{"formula": "anti-Th3P4-type La4Sb3", "case": "-2.4% [111] uniaxial strain", "observed": "unstrained La4Sb3 (I-43d): volume = 31.89 Å³/atom (diffraction)", "xc": "PET-OMAD-S (machine-learned potential)", "atomic volume [Å³ per atom]": 31.4}
{"formula": "tetragonal SrTiO3", "sg": "#99", "observed": "SrTiO3 (Pm-3m): volume = 11.91 Å³/atom (diffraction)", "xc": "DFT (PBEsol)", "atomic volume [Å³ per atom]": 11.8}
{"formula": "MnP-type NiSi", "sg": "Pnma", "case": "at 6 GPa", "observed": "NiSi (Pnma) at ambient pressure: volume = 12.09 Å³/atom (diffraction)", "xc": "SevenNet-l3i5 (machine-learned potential)", "atomic volume [Å³ per atom]": 11.8}
{"formula": "In2BNAs2", "sg": "P3m1", "case": "at 4.5 GPa", "xc": "r2SCAN+rVV10", "atomic volume [Å³ per atom]": 19.3}
{"formula": "monoclinic HgPBr", "sg": "#8", "xc": "PBE+D3(BJ)", "atomic volume [Å³ per atom]": 28.5}
{"formula": "Ag2I3", "sg": "R-3c", "case": "at 1.5 GPa", "xc": "PET-MAD-S 1.6 (machine-learned potential)", "atomic volume [Å³ per atom]": 30.8}
{"formula": "cubic AgTaO3", "case": "biaxial ε∥ = -1%, (001) plane", "observed": "unstrained AgTaO3 (R3c): volume = 12.10 Å³/atom (diffraction)", "xc": "DFT (r2SCAN)", "atomic volume [Å³ per atom]": 12.3}
{"formula": "tetragonal BaSrO2", "sg": "#123", "xc": "PBEsol+D3(BJ)", "atomic volume [Å³ per atom]": 18.6}
{"formula": "rhombohedral Co4GeSi3", "sg": "#146", "case": "pressurized to 3 GPa", "xc": "PET-OMAD-S (machine-learned potential)", "atomic volume [Å³ per atom]": 10.7}
{"formula": "TaW", "sg": "I41/amd", "xc": "PET-OMat-S (machine-learned potential)", "atomic volume [Å³ per atom]": 17.1}
{"formula": "β-NaS", "observed": "NaS (R-3m): volume = 26.23 Å³/atom (diffraction)", "xc": "CHGNet 0.3.0 (machine-learned potential)", "atomic volume [Å³ per atom]": 23.1}
{"formula": "rhombohedral CoNiSi4", "sg": "#166", "case": "biaxial ε∥ = +1%, (0001) plane", "xc": "CHGNet 0.3.0 (machine-learned potential)", "atomic volume [Å³ per atom]": 13.1}